PET-MAD-S 1.6 (machine-learned potential) predicts that HfZrTi₂O₈ (space group Pm, No. 6) has a V/N of 10.8 Å³/atom.
DFT (PBEsol) predicts that a sheet of In3AlGa2Se6 has an average nearest-neighbour interatomic distance of 2.512 angstrom, a vertical distance between the top and bottom atoms of 5.288 angstrom, an a of 3.857 angstrom, a b-axis length of 20.09 angstrom, an average nearest-neighbor distance around Ga (CN = 4) of 2.480 angstrom and an average nearest-neighbor distance around Al (CN = 4) of 2.502 angstrom.
HSE06@PBE gives GeSb₂S₄ (space group R3m, No. 160) a theoretical energy gap between occupied and unoccupied states of 0.114 eV.
PET-OMAD-S (machine-learned potential) gives Al-site In (next to 1 Ag and 4 Al) in La₂AuAgAl₆ (space group Cmm2, No. 35) (1 of 18 replaced) an energy of substitution of 0.12 eV.
DFT (PBEsol) gives Ni-site Cu (next to 4 Co, 4 Ni and 4 Pt) in Ni₄Co₃Pt (space group P4/mmm, No. 123) (Cu doping level: 12.5%) a D(E) averaged from about 0.4 eV below to about 0.4 eV above EF of 1.250 states/eV per atom, a near-EF spin polarization of -62.78 %, a net spin magnetisation per cell of 15.03 μ_B and a maximum local spin moment of 1.728 μ_B.
hybrid DFT (HSE06) gives HfZr2TiO8 (space group P2) a theoretical maximum gap around the Fermi energy of 4.607 eV and a theoretical energy gap between occupied and unoccupied states of 4.607 eV.
DFT (PBEsol) predicts that Ac-site Sr in actinium chloride (space group P6₃/m, No. 176) (Sr doping level: 25%) (remark: doubtful) has a net spin magnetisation per cell of 0.452 μ_B and a maximum local spin moment of 0.048 μ_B.
DFT (PBE) predicts that zirconium titanate(1 0 0) surface (space group C2/m, No. 12) (10.4 Å thick film) has a theoretical direct gap Eg,dir of 2.709 eV. Experiment gives bulk ZrTiO4 (alloy, Pbcn) a band gap of 3.65 eV (diffuse reflectance at room temperature).
GLLB-SC predicts that Sc2Ge2S5 (space group P-3m1) has an orientationally averaged effective hole mass (harmonic average) of 0.443 mₑ.
PBE+D3(BJ) gives a free-standing 2D crystal of rhombohedral antimony triiodide (space group R3̄, No. 148) (layer count 1) a theoretical direct gap Eg,dir of 2.326 eV. Experimentally, bulk SbI3 (R-3) has a band gap of 2.3 eV.
DFT (PBE) gives AlIn₂P₂As (space group Cm, No. 8) an average nearest-neighbor distance around In (CN = 4) of 2.594 angstrom and an average nearest-neighbor distance around Al (CN = 4) of 2.444 angstrom.
PBE+D3(BJ) predicts that a neutral In vacancy defect in indium monosulfide (space group C2/m, No. 12) (biaxially strained by +1% in the (001) plane, supercell of 36 atoms, indium-rich) has an energy of formation of 2.42 eV.
DFT (PBEsol) predicts that Cl substituting for O (site 2 of 4) in Ca2GeO4 (space group P21/c) (1 in 16) has a net spin magnetisation per cell of 1 μ_B and a maximum local spin moment of 0.131 μ_B.
SevenNet-0 (machine-learned potential) predicts that Hf₂ZrSi₃O₁₂ (space group P1, No. 1) has a K0 of 48 GPa.
PET-OMat-S (machine-learned potential) gives TiSiC2 (space group P3m1) a shear modulus (VRH average) of 79.39 GPa, a VRH Young's modulus of 206.9 GPa, an elastic stiffness constant C11 of 323.6 GPa, an elastic stiffness constant C12 of 104.3 GPa, an elastic stiffness constant C13 of 97.57 GPa and an elastic stiffness constant C33 of 330.2 GPa.
DFT (PBE) predicts that a neutral Cu vacancy defect in 2H delafossite copper gallium oxide (32 atoms per supercell) has a theoretical maximum gap around the Fermi energy of 1.382 eV and a theoretical energy gap between occupied and unoccupied states of 0.000 eV. Experiment gives undoped CuGaO2 (phase not stated) an optical gap of 3.6 eV (direct absorption edge, at F and L points).
DFT (r2SCAN) gives Sc₃In₂GaN₆(0 1 0) surface (space group C2/m, No. 12) (9.6 Å thick film) a conduction band minimum below the vacuum level of 3.27 eV.
DFT (PBEsol) gives rock-salt terbium monoselenide a theoretical bandgap energy of 0.00 eV.
r2SCAN+rVV10 predicts that a free-standing 2D crystal of orthorhombic tin monoselenide (space group Pnma, No. 62) (layer count 1) has a conduction band minimum below the vacuum level of 3.32 eV. In the lab, SnSe (orthorhombic (GeS-type, Pnma)) shows an electron affinity of 4.03 eV ((100) face, photoemission plus optical absorption).
PET-OMat-S (machine-learned potential) predicts that B20 PtAl (space group P2₁3, No. 198) has an enthalpy of formation of -1.05 eV per atom. In experiments on it, the formation enthalpy is -199.9 kJ/mol (quoted from the de Boer and Pretorius compilations).
DFT (LDA) gives In₂NCl (space group Pmn2₁, No. 31) a V/N of 22.3 Å³/atom.
BLYP predicts that the (010) surface of Sc2GeHfO7 (space group Cm) (4.4 Å film) has a conduction band minimum below the vacuum level of 2.38 eV.
LAK gives Al4AsP3 (space group P-43m) an orientationally averaged effective hole mass (harmonic average) of 0.355 mₑ, a shear modulus (VRH average) of 54.09 GPa, a VRH Young's modulus of 134.1 GPa, a highest Gamma-point phonon wavenumber of the calculated cell of 431.9 1/cm, an energy of mixing ΔE_mix (reference states: AlAs and AlP, both in space group F4̄3m) of 7.644 meV per atom and a Voigt-Reuss-Hill Poisson ratio ν_VRH of 0.240.
DFT (PBE) predicts that KAg₃Se₂(1 0 0) surface (space group C2/m, No. 12) (22.6 Å thick film) has a theoretical bandgap energy of 0.00 eV. Measurements on bulk KAg3Se2 (C2/m) find an optical gap of 1.0 eV (roughly, an indirect gap, at an unstated temperature, by UV–vis spectroscopy).